Computed values

Formula; Symmetry; System; measured; Theory; Result
Ba3YIn2O4; P-42m; -; -; PBEsol; formation energy -2.27 eV per atom
Mg3SiO; P4/mbm; -; -; HSE06; computed bandgap energy 0.00 eV
YHfN2; P6_3/mmc; -; -; r2SCAN; mean atomic volume 12.9 A^3/atom
ScIn3P4; P6_3mc; -; -; G0W0 with spin-orbit coupling; computed bandgap energy 2.41 eV
BaCa3La6Sc4Mg6Ge10H6; P4mm; -; -; r2SCAN; formation energy -0.74 eV per atom
Cu3Zn2TaO6; C2/m; -; -; HSE06; computed bandgap energy 2.95 eV
GaVSi7O18; P1; -; -; r²SCAN+rVV10; "EST(h⁺) 0.88 eV; hole polaron level depth (ε_pol − E_VBM) 2.13 eV"
(0001) Li6Bi7Te14 surface; R-3; -; -; r²SCAN+rVV10; surface energy per unit area 0.32 J/m2
benitoite-type BaTiGe3O9; -; -; -; r2SCAN; formation energy -2.39 eV per atom
Mg2Pd7CdB2; Cmmm; -; -; r2SCAN; mean atomic volume 14.7 A^3/atom
Na3AgMo2O8; R-3m; -; -; r2SCAN; "G-modulus 27 GPa; elastic modulus 72 GPa"
LiLaAg15Ga8Al7Se32; P2; compare: mixture; -; RPBE; "volume V from the Hammer–Hansen–Nørskov functional (RPBE) 26.95 A^3/atom; formation energy computed using the RPBE functional -0.571 eV per atom"
TlIn(BO3)2; R-3; -; -; r2SCAN; "G-modulus 60 GPa; elastic modulus 160 GPa"
AgInGeSe2S2; C2; -; -; r2SCAN; mean atomic volume 26.4 A^3/atom
CoCu10Si; I4/mmm; -; -; r2SCAN; net magnetic moment μ 0.00 μ_B/atom
calcium metagermanate; R-3; Cl_{i}; -; r²SCAN, against HSE06's band edges; "donor CTL below the CB minimum 3.09 eV; acceptor charge transition level referenced to the VBM 2.69 eV; energy separation between the deepest defect level and the nearest band edge 2.69 eV"
Ba5In3HfTa3O18; P1; -; -; r2SCAN; formation energy -3.00 eV per atom
Zn3W3O8; R-3m; -; -; r2SCAN; "theoretical density 9.38 g cm⁻³; decomposition energy (negative if stable) 77 meV per atom; E_coh 5.42 eV per atom"
Sr4MgV3O13; P-1; -; -; r²SCAN+U; "theoretical density 3.89 g cm⁻³; decomposition energy (negative if stable) 75 meV per atom"
W4Mo3Sb4S14; P-3; -; -; r2SCAN; mean atomic volume 23.2 A^3/atom
burnt lime; P6_3/mmc; -; -; r²SCAN, averaged at 300 K, over all directions; ⟨mh*⟩ 0.98 m_0
(111) caesium silver bismuth chloride double perovskite surface; Fm-3m; -; Cs2AgBiCl6 (Fm-3m): ionisation energy 6 eV (film, UPS); r2SCAN; ionization potential 5.76 eV
cubic barium yttrium tantalate; -; -; band gap 4.6 eV (powder, diffuse reflectance); HSE06; computed lowest direct bandgap 4.98 eV
Ta3Te2; P4/nmm; (001) surface; -; r²SCAN+rVV10; surface energy per unit area 0.26 J/m2
CeThO4; R-3m; -; -; r²SCAN+rVV10; formation energy -4.00 eV per atom
Ba2ZnWO6; R-3m; -; -; r²SCAN+rVV10; formation energy -2.75 eV per atom
MnHfO3; Ibca; -; -; r²SCAN+U; "maximum magnetic moment on an individual atom 4.21 μB; μ0M 0.00 T; magnetic energy difference ΔE = E_other − EFM (lowest-energy other order) -12 meV per magnetic atom"
Nb2Ni5Cu; Pmm2; -; -; r2SCAN; "G-modulus 81 GPa; elastic modulus 216 GPa"
Sc2Ni2In; I41/amd; -; -; r2SCAN; mean atomic volume 17.4 A^3/atom
W2MoGe; P4/nmm; (001) surface; -; r2SCAN; surface energy per unit area 1.22 J/m2
SrCaSi; P4/nmm; -; -; HSE06; computed bandgap energy 0.85 eV
KSbO2; C2/c; -; -; HSE06; computed bandgap energy 2.82 eV